Within LDA, rock-salt ZrN (Fm-3m) (+3% biaxial strain in the (001) plane) (remark: without LO-TO splitting) is found to have a highest Γ-point phonon frequency of 535 cm⁻¹. trigonal elemental selenium (P3121) was studied in PBE+D3 (remark: doubtful: it relaxed to a cell whose proportions differ from the given one's by over 8%; without LO-TO splitting), where its highest Γ-point phonon frequency equals 208 cm⁻¹. As measured, it has a highest zone-centre phonon of 237 cm⁻¹ (trigonal selenium, single crystal, A1, Raman). Ba2ZrTiO6 (Fm-3m) (+1% uniaxial strain along [110]) was studied in PBEsol (remark: without LO-TO splitting), where its highest Γ-point phonon frequency equals 773 cm⁻¹. Within r2SCAN, Ga4PAsSb2 (P3m1) (remark: without LO-TO splitting) is found to have a highest Γ-point phonon frequency of 350 cm⁻¹. aluminium thiophosphate (P-42c) (+2% biaxial strain in the (001) plane) was studied in rev-vdW-DF2 (remark: without LO-TO splitting), where its highest Γ-point phonon frequency equals 559 cm⁻¹. InAl3As4 (P-4m2) (on the lattice of GaAl3As4) was studied in PBE (remark: without LO-TO splitting), where its highest Γ-point phonon frequency equals 384 cm⁻¹. Within PBEsol, half-Heusler MgCuSb (F-43m) (remark: without LO-TO splitting) is found to have a highest Γ-point phonon frequency of 217 cm⁻¹. Co2Ti2NiCuAl6 (Pmm2) was studied in MACE-MPA-0 (machine-learned potential) (remark: without LO-TO splitting), where its highest Γ-point phonon frequency equals 379 cm⁻¹. RuNiAl2 (P4/mmm) was studied in PET-OMat-S (machine-learned potential) (remark: without LO-TO splitting), where its highest Γ-point phonon frequency equals 379 cm⁻¹. Within PBE, WSiC2 (P63mc) (on the lattice of TiSiC2) (remark: without LO-TO splitting) is found to have a highest Γ-point phonon frequency of 786 cm⁻¹. CsTi2P2 (I4/mmm) was studied in PET-OMat-S (machine-learned potential) (remark: without LO-TO splitting), where its highest Γ-point phonon frequency equals 382 cm⁻¹. InGaPAs (R3m) was studied in PBEsol (remark: without LO-TO splitting), where its highest Γ-point phonon frequency equals 315 cm⁻¹. Cs2OsBr6 (Fm-3m) was studied in MACE-MPA-0 (machine-learned potential) (remark: without LO-TO splitting), where its highest Γ-point phonon frequency equals 194 cm⁻¹. Within SevenNet-l3i5 (machine-learned potential), Ca2FeNbO6 (P4/mmm) (remark: without LO-TO splitting) is found to have a highest Γ-point phonon frequency of 734 cm⁻¹. Within PET-OMat-S (machine-learned potential), zinc-blende ZnS (F-43m) (remark: without LO-TO splitting) is found to have a highest Γ-point phonon frequency of 260 cm⁻¹. As measured, it has a highest zone-centre phonon of 276.9 cm⁻¹ (inelastic neutron scattering at room temperature). Within PBEsol, tin(II) sulfide (Pnma) (-2% uniaxial strain along [001]) (remark: without LO-TO splitting) is found to have a highest Γ-point phonon frequency of 275 cm⁻¹.